Simulation summary

| formula | space group | system | functional | remark | result | experimental value |
|---|---|---|---|---|---|---|
| orthorhombic Mo$_{2}$C(010) | - | thickness t = 6.0 Å | PBE | - | density of states N(E) averaged over approximately E$_{F}$ ± 0.2 eV 0.771 states/eV per atom | - |
| CuPt-ordered In$_{2}$SbAs(11$\bar{2}$0) | - | thickness t = 6.7 Å | PBEsol | - | E$_{vac}$ − E$_{VBM}$ 4.75 eV | - |
| CdGeN$_{2}$(11$\bar{2}$0) | P3m1, No. 156 | thickness t = 9.8 Å | PBE | doubtful: it includes the strain energy of another functional's geometry | surface energy per unit area 0.42 J m⁻² | - |
| GaNO4 | I-4 | Cd substituting for Ga, 1 in 4 | PBEsol | - | energy of substitution 3.21 eV | - |
| In4S2SeTe | Pm, #6 | - | LDA | doubtful: the gap is so narrow that the bands may be inverted | electron effective mass 0.09 mₑ | - |
| AlGa$_{4}$PAs$_{4}$ | Cm, No. 8 | neutral P-on-As antisite defect (site 1 of 4), pure-element reservoirs, 30-atom supercell | PBEsol | - | E$_{form}$ -0.25 eV | - |
| Al$_{2}$Ga$_{2}$P$_{3}$As | Pmm2, No. 25 | - | GW (G0W0@PBE) | - | computed band-gap energy 2.03 eV | - |
| NbW | Cmmm | (010) surface, 9.0 Å film | r²SCAN+SOC | - | E$_{vac}$ − E$_{F}$ 4.68 eV | - |
| cobalt nickel arsenide (CoNiAs$_{2}$) | Pnnm, No. 58 | - | PBE | - | density of states N(E) averaged over approximately E$_{F}$ ± 0.2 eV 0.704 states/eV per atom | - |
| Li2TaNbO6 | Amm2 | (010) surface, 6.6 Å film | PBE | - | EA 3.88 eV | - |
| NiAuIn$_{2}$ intermetallic | C2/m, No. 12 | - | PBE | doubtful: it includes the strain energy of another functional's geometry | ΔH$_{f}$ -0.14 eV atom⁻¹ | - |
| rocksalt PbSe(110) | - | thickness t = 11.0 Å | WC | doubtful: the gap is so narrow that the bands may be crossed or inverted | computed band-gap energy 0.09 eV | bulk PbSe (Fm-3m): band gap = 0.27 eV (powder, diffuse reflectance) |
| pyrochlore In$_{2}$Ge$_{2}$O$_{7}$ | - | neutral In-on-Ge antisite defect, pure-element reservoirs, 44-atom supercell | SevenNet-l3i5 (machine-learned potential) | - | E$_{form}$ 2.02 eV | - |
| WMoTe4 | Pmmn | sheet, 1 layer | PBE | doubtful: it includes the strain energy of another functional's geometry | ΔH$_{f}$ -0.11 eV atom⁻¹ | - |
| NiGe | Pmmn | (010) surface, 6.7 Å film | PBEsol | - | density of states N(E) averaged over approximately E$_{F}$ ± 0.2 eV 0.388 states/eV per atom | - |
| potassium silver aluminum fluoride (KAgAlF$_{5}$) | Pmmm, No. 47 | - | RPBE | - | maximum phonon frequency at Γ (simulation cell) 595.9 1/cm | - |
| GeSiCSn(11$\bar{2}$0) | R3m, No. 160 | thickness t = 3.8 Å | PBEsol | - | EA 4.03 eV | - |
| In$_{2}$Al$_{4}$PAs$_{5}$ | Pm, No. 6 | - | SCAN | - | computed band-gap energy 1.59 eV | - |
| B3 ZnO(110) | - | thickness t = 8.1 Å | PBEsol+D3 | - | E$_{vac}$ − E$_{VBM}$ 5.82 eV | ZnO (P63mc): ionisation energy = 7.92 eV |
| scandium indium gallium nitride (ScInGaN$_{3}$) | P2$_{1}$/m, No. 11 | - | PBE | - | closest atom–atom distance 2.180 angstrom | - |
| platinum nickel silicide (PtNi$_{2}$Si$_{6}$) | P$\bar{3}$m1, No. 164 | (11$\bar{2}$0) face, thickness t = 7.9 Å | r2SCAN | doubtful: it includes the strain energy of another functional's geometry | surface energy per unit area 1.13 J m⁻² | - |
| Be2Al3GaO8 | Pm | - | MACE-MPA-0 (machine-learned potential) | - | v$_{t}$ (polycrystal) 4.423 km/s; Debye temperature from elastic constants 665.3 K | - |
| Bi$_{2}$O$_{2}$Se(101) | I4/mmm, No. 139 | thickness t = 11.1 Å | SevenNet-l3i5 (machine-learned potential) | - | surface energy per unit area 0.39 J m⁻² | - |
| In2GaAl3N6 | P31m | (10-10) surface, 14.8 Å film | PBE | - | EA 3.89 eV | - |
| SrCaSi | Pnma | (001) surface, 18.0 Å film | PBE | - | EA 1.01 eV | - |
| AuAg intermetallic | Pmmn, No. 59 | (010) face, thickness t = 8.1 Å | PBEsol | doubtful | density of states N(E) averaged over approximately E$_{F}$ ± 0.2 eV 0.323 states/eV per atom | - |
| BiAsSeTe$_{2}$ | R3m, No. 160 | atomically thin sheet, 2L | LDA | doubtful | EA 4.75 eV | - |
| tin carbide (Sn$_{3}$C$_{5}$) | P$\bar{4}$3m, No. 215 | - | PBEsol | - | volume 12.8 Å3/atom | - |
| MoAl$_{5}$ intermetallic | P6$_{3}$22, No. 182 | (10$\bar{1}$0) face, thickness t = 12.7 Å | r2SCAN | - | density of states N(E) averaged over approximately E$_{F}$ ± 0.2 eV 0.309 states/eV per atom | - |
| cesium rubidium oxide (CsRbO$_{2}$) | Imm2, No. 44 | (100) face, thickness t = 4.2 Å | PBE+D3 | - | EA 0.92 eV | - |
| NiCu2 | Immm | (100) surface, 6.2 Å film | PBE | - | E$_{vac}$ − E$_{F}$ 4.56 eV | - |
| MoSeTe | P3m1, No. 156 | - | PET-OMat-S+D3(BJ) (machine-learned potential) | - | volume 21.9 Å3/atom | - |